In experiments on Y2SrO4 (Pnma), the band gap is 6.1 eV (vacuum-ultraviolet reflectance). CaFe2O4-type Y₂SrO₄ was studied in r2SCAN, where its computed electronic band gap equals 4.3 eV.